Computed values

HSE06 run on triclinic NaMo2O4 (space group No. 2) finished: computed least direct gap = 1.00 eV
HSE06 run on SiO2 (space group C2/m) finished: computed least direct gap = 7.65 eV [experiment: SiO2 (P42/mnm): optical gap = 8.75 eV (single crystal, 290 K, optical absorption threshold)]